{"formula": "Rb₂Na₂ZrS₃Se", "sg": "P1, no. 1", "xc": "PBEsol", "cell volume per atom [Å^3/atom]": 34.9}
{"formula": "Ti-Nb-Mo compound TiNbMo₂", "sg": "Pm, no. 6", "xc": "PBEsol", "cell volume per atom [Å^3/atom]": 15.9}
{"formula": "Sr₂CdSe₂F₂", "sg": "P4̄m2, no. 115", "xc": "LDA", "cell volume per atom [Å^3/atom]": 21.0}
{"formula": "Hf₂TiTe₃H₆", "sg": "Cm, no. 8", "xc": "vdW-DF-C09", "cell volume per atom [Å^3/atom]": 13.1}
{"formula": "infinite-layer SrCuO₂", "sg": "P4/mmm, no. 123", "case": "(001) biaxial strain, ε = +1.6%", "xc": "r2SCAN", "cell volume per atom [Å^3/atom]": 13.5}
{"formula": "Na2InBiCl6", "sg": "R3", "xc": "SevenNet-l3i5 (machine-learned potential)", "cell volume per atom [Å^3/atom]": 30.7}
{"formula": "Pb2CdSnSe4", "sg": "R3m", "case": "+1.6% uniaxial strain along [0001]", "xc": "MACE-MPA-0 (machine-learned potential)", "cell volume per atom [Å^3/atom]": 27.9}
{"formula": "HgPbSn₂S₃Se", "sg": "Pm, no. 6", "xc": "PET-OMAD-S (machine-learned potential)", "cell volume per atom [Å^3/atom]": 23.9}
{"formula": "Mg-Au-Ag compound Mg₂AuAg", "sg": "Fm3̄m, no. 225", "xc": "LDA", "cell volume per atom [Å^3/atom]": 16.8}
{"formula": "Fe-Co-Ir compound Fe₂CoIr₆", "sg": "P3̄1m, no. 162", "xc": "SevenNet-l3i5 (machine-learned potential)", "cell volume per atom [Å^3/atom]": 13.5}
{"formula": "Sr-Ag compound SrAg₂", "sg": "C2/m, no. 12", "xc": "LDA", "cell volume per atom [Å^3/atom]": 23.4, "measured": "SrAg2 (Imma): volume = 25.57 Å³/atom (diffraction)"}
{"formula": "TiO2(B)", "sg": "C2/m", "case": "+1% uniaxial strain along [010]", "xc": "TM", "cell volume per atom [Å^3/atom]": 12.2, "measured": "unstrained TiO2 (P42/mnm): volume = 10.41 Å³/atom (diffraction)"}
{"formula": "scandium carbide Sc₃C₂", "sg": "R3̄m, no. 166", "xc": "SevenNet-0 (machine-learned potential)", "cell volume per atom [Å^3/atom]": 16.3}
{"formula": "α-As₂Te₃", "xc": "rVV10", "cell volume per atom [Å^3/atom]": 30.4, "measured": "volume = 28.45 Å³/atom (diffraction)"}
{"formula": "NbPt₃S₆Se₂", "sg": "P3m1, no. 156", "xc": "GFN1-xTB (tight binding)", "cell volume per atom [Å^3/atom]": 15.9}
{"formula": "PdSiGe", "sg": "Pmn2₁, no. 31", "xc": "OFR2", "cell volume per atom [Å^3/atom]": 16.5}
{"formula": "Cs-Na-Au-Bi compound CsNaAuBi", "sg": "Ama2, no. 40", "xc": "LDA", "cell volume per atom [Å^3/atom]": 34.9}
{"formula": "LuScTe", "sg": "P4/nmm", "xc": "PBEsol", "cell volume per atom [Å^3/atom]": 23.1}
{"formula": "Ag₃In₃TeSe₅", "sg": "Cm, no. 8", "xc": "LDA", "cell volume per atom [Å^3/atom]": 22.0}
{"formula": "calcium magnesium selenide Ca₂MgSe₃", "sg": "Immm, no. 71", "xc": "PET-OMat-S (machine-learned potential)", "cell volume per atom [Å^3/atom]": 24.7}
{"formula": "hafnium niobium nitride Hf₃NbN₄", "sg": "P6̄m2, no. 187", "xc": "MACE-MPA-0 (machine-learned potential)", "cell volume per atom [Å^3/atom]": 11.4}
{"formula": "aluminum arsenide AlAs", "sg": "P4₂/mnm, no. 136", "xc": "PBEsol", "cell volume per atom [Å^3/atom]": 24.1, "measured": "AlAs (F-43m): volume = 22.67 Å³/atom (diffraction)"}
{"formula": "TeSe2", "sg": "R-3m", "case": "+3% biaxial strain in the (0001) plane", "xc": "vdW-DF-C09", "cell volume per atom [Å^3/atom]": 28.4}
{"formula": "calcium oxide CaO₂", "sg": "Immm, no. 71", "xc": "r2SCAN", "cell volume per atom [Å^3/atom]": 12.8}